DFT results

formula & symmetry & method & volume [Å³ per atom] & experimental value \\
\hline
orthorhombic Cl$_3$CsCu$_2$ & No. 63 & rev-vdW-DF2 & 26 & volume 26.32 Å³/atom (diffraction) \\